Simulation summary

DFT-PBEsol gives Co3CuRu3 (space group R3m) a density of electronic states g(E) within roughly 0.2 eV on either side of the Fermi level of 1.210 states/eV per atom, a degree of spin polarisation around EF of -14.18 % and a max. atomic spin moment ms of 1.489 μB. DFT (LDA) gives Al3Cu5 (space group P3m1) (remark: doubtful) a density of electronic states g(E) within roughly 0.2 eV on either side of the Fermi level of 0.330 states/eV per atom. DFT-PBEsol gives Zr2PbB (space group R-3m) a density of electronic states g(E) within roughly 0.2 eV on either side of the Fermi level of 0.312 states/eV per atom and an avg. Fermi velocity vF of 6.023 10⁵ m/s. DFT (LDA) gives Au3Zr (space group Pmmn) (+3% biaxial strain in the (010) plane) a density of electronic states g(E) within roughly 0.2 eV on either side of the Fermi level of 0.545 states/eV per atom. DFT-r2SCAN gives Al3Y2 (space group Cmcm) a density of electronic states g(E) within roughly 0.2 eV on either side of the Fermi level of 0.724 states/eV per atom, a G_Hill of 53.32 GPa, an E_VRH of 127.9 GPa, a Poisson's ratio (Hill) of 0.199, a longitudinal sound speed in the polycrystalline material of 6.072 km/s and a polycrystalline transverse sound velocity of 3.722 km/s. rMS-RPBEl gives Zn3Pt2Y (space group P6/mmm) (remark: doubtful) a density of electronic states g(E) within roughly 0.2 eV on either side of the Fermi level of 0.450 states/eV per atom. TPSS gives Ag3Cl5 (space group C2/m) a density of electronic states g(E) within roughly 0.2 eV on either side of the Fermi level of 0.318 states/eV per atom. TM gives Au3Cr (space group Pm-3m) (-1% biaxial strain in the (001) plane) a density of electronic states g(E) within roughly 0.2 eV on either side of the Fermi level of 0.449 states/eV per atom, an avg. Fermi velocity vF of 5.140 10⁵ m/s, a degree of spin polarisation around EF of 3.24 % and a max. atomic spin moment ms of 3.785 μB. r2SCAN+rVV10 predicts that TiCa2S2Se2 (space group I4/mmm) has a density of electronic states g(E) within roughly 0.2 eV on either side of the Fermi level of 0.160 states/eV per atom. TM predicts that Sr2LiAgIn4Pb2 (space group Amm2) has a density of electronic states g(E) within roughly 0.2 eV on either side of the Fermi level of 0.221 states/eV per atom. WC predicts that PO2 (space group I41/amd) has a density of electronic states g(E) within roughly 0.2 eV on either side of the Fermi level of 0.297 states/eV per atom. DFT-PBEsol predicts that β-MnO2 (space group P42/mnm) has a density of electronic states g(E) within roughly 0.2 eV on either side of the Fermi level of 0.251 states/eV per atom and a max. atomic spin moment ms of 2.421 μB. In the lab, it shows an ordered moment of 2.34 μB (rutile, for Mn, neutron scattering). r2SCAN+D3(BJ) gives V2FeS6 (space group C2/m) (+2% uniaxial strain along [010], other dimensions held) a density of electronic states g(E) within roughly 0.2 eV on either side of the Fermi level of 0.320 states/eV per atom, a total energy per atom referenced to zero strain of 1.959 meV/atom and a σ (uniaxial, tension positive) of 2.183 GPa. DFT-PBEsol predicts that BiInPd3Ni (space group P3m1) has a density of electronic states g(E) within roughly 0.2 eV on either side of the Fermi level of 0.576 states/eV per atom. DFT (LDA) predicts that Al4CuAg2Ir (space group P3m1) has a density of electronic states g(E) within roughly 0.2 eV on either side of the Fermi level of 0.223 states/eV per atom. r2SCAN+SOC predicts that Pt2TiSSe5 (space group P3m1) has a density of electronic states g(E) within roughly 0.2 eV on either side of the Fermi level of 0.137 states/eV per atom.